Simulation summary

Nb₂Se₃ (P2₁/m, no. 11) | DFT (r2SCAN) | heat of formation -1.0 eV atom⁻¹
MgAgAlSb₂ (P4̄m2, no. 115) | DFT (r2SCAN) | heat of formation -0.1 eV atom⁻¹
BaCeCl3F3 (P-6) | DFT (r2SCAN) | heat of formation -3.2 eV atom⁻¹
Zn2GeSiN4 (Pc) | r2SCAN+rVV10 | heat of formation -0.7 eV atom⁻¹
Ca₂CrN₃ (P1̄, no. 2) | r2SCAN+rVV10 | heat of formation -1.2 eV atom⁻¹
Ta2MoH2 (C2/m) | DFT-PBEsol | heat of formation -0.2 eV atom⁻¹
La₂NH (R3̄m, no. 166) | DFT (r2SCAN) | heat of formation -1.0 eV atom⁻¹
SnICl (Pnma, no. 62) | HSE06+D3 | heat of formation -0.9 eV atom⁻¹
NaOH·H₂O (Cc, no. 9) | DFT (r2SCAN) | heat of formation -1.3 eV atom⁻¹ [lab value: NaOH(H2O) (Pbca): formation enthalpy -732.7 kJ/mol (298 K)]
SnF₂ (stannous fluoride) (P4₂/mnm, no. 136) | DFT (r2SCAN) | heat of formation -2.2 eV atom⁻¹ [lab value: SnF2 (monoclinic, C2/c): formation enthalpy -649 kJ/mol]
TaVC (P3m1) | DFT (r2SCAN) | heat of formation -0.6 eV atom⁻¹
RbSc(SO₄)₂ (P3̄, no. 147) | DFT (r2SCAN) | heat of formation -2.2 eV atom⁻¹
Zn₂(TeO₃)Cl₂ (Pccn, no. 56) | r2SCAN+rVV10 | heat of formation -1.4 eV atom⁻¹
Sc₂Zr₂MoTc₇ (Cm, no. 8) | DFT (r2SCAN) | heat of formation -0.3 eV atom⁻¹
double perovskite Rb₂NaInF₆ | DFT (r2SCAN) | heat of formation -3.0 eV atom⁻¹
Li₂PdAs (Fm3̄m, no. 225) | DFT (r2SCAN) | heat of formation -0.5 eV atom⁻¹
Pb2DyTaO6 (C2/c) | DFT (r2SCAN) | heat of formation -2.6 eV atom⁻¹
TiWO₂(PO₄)₂ (P1, no. 1) | r2SCAN+rVV10 | heat of formation -2.6 eV atom⁻¹
Li₃Al₅ (Cmmm, no. 65) | DFT (r2SCAN) | heat of formation -0.1 eV atom⁻¹
CaHfBr₆ (P3̄1m, no. 162) | r2SCAN+D3 | heat of formation -1.8 eV atom⁻¹
HfZrN2 (P63/mmc) | DFT (r2SCAN) | heat of formation -2.0 eV atom⁻¹
Cs₂HgBr₄ (cesium tetrabromomercurate) (Pnma, no. 62) | r2SCAN+rVV10 | heat of formation -1.4 eV atom⁻¹
BaZn4As2 (Cmmm) | r2SCAN+rVV10 | heat of formation -0.5 eV atom⁻¹
Rb₂ZnO₂ (I4/mmm, no. 139) | r2SCAN+rVV10 | heat of formation -1.4 eV atom⁻¹
Li₂PtF (P6₃/mmc, no. 194) | r2SCAN+rVV10 | heat of formation -1.8 eV atom⁻¹
Ba₇Ir₁₂B₁₂ (R3̄m, no. 166) | DFT (r2SCAN) | heat of formation -0.6 eV atom⁻¹
Cs₂CaGeBr₆ (P6₃mc, no. 186) | r2SCAN+rVV10 | heat of formation -1.7 eV atom⁻¹
PtCdIn (F4̄3m, no. 216) | DFT (r2SCAN) | heat of formation -0.5 eV atom⁻¹
LiCo₂Ru₂P₁₂ (C2/m, no. 12) | DFT (r2SCAN) | heat of formation -0.5 eV atom⁻¹
Co₂V₂O₇ (cobalt pyrovanadate) (P2₁/c, no. 14) | r2SCAN+U | heat of formation -2.0 eV atom⁻¹
LuOCl (lutetium oxychloride) (P4/nmm, no. 129) | hybrid DFT (HSE06) | heat of formation -3.1 eV atom⁻¹ [lab value: LuOCl (R-3m): formation enthalpy -976.9 kJ/mol, or -3.375 eV/atom (powder, average of published experimental values)]
CsCuMoS₄ (I4̄, no. 82) | r2SCAN+rVV10 | heat of formation -0.9 eV atom⁻¹